Computed values

Formula; Space group; System; Functional; Remark; Calculated band gap Eg [eV]; experimental value
CdIn2S4; Fd-3m; -; DFT-LDA; -; 1.2; band gap = 2.35 eV (single crystal, room-temperature optical absorption)
alpha-Ta2C; P-3m1; +2% equibiaxial strain in (0001), other strain components zero; GGA-PBE; -; 0.0; unstrained Ta2C (P-3m1): band gap = 0 eV (a metal, no gap)
monoclinic Mo3VSe4Te4; Cm; +1% axial strain in the [100] direction; r2SCAN+rVV10; -; 0.0; -
PdZr3Ni2Si3; P3m1; -; GGA-PBE; -; 0.0; -
Ge5S3Se7; P3m1; -; rev-vdW-DF2; -; 0.0; -
Sc2Te3; R-3m; -; DFT-LDA; doubtful: the gap is so narrow that the bands may be crossed or inverted; 0.1; -
rhombohedral HfNb3N4; R-3m; -; GGA-PBE; -; 0.0; -
tetragonal Sr2ZrRuO6; I4/m; +1.5% strain along the [100] axis, no transverse cell relaxation; GGA-PBE; -; 0.0; -
rhombohedral Zn2SnSiO6; R3; -1.2% equibiaxial strain in (0001); HSE06@PBE; -; 4.4; -
Ruddlesden-Popper Sr2SnO4; I4/mmm; +2% equibiaxial strain in (100); r2SCAN+rVV10; -; 3.3; unstrained Sr2SnO4 (Cmce): optical gap = 4.6 eV (roughly, at an unstated temperature, by optical absorption)
rhombohedral Al2AsSb; R3m; +1% equibiaxial strain in (11-20); DFT-LDA; -; 0.4; -
MnS; R-3m; -0.8% biaxial strain in the (0001) plane; GGA-PBE; -; 0.4; -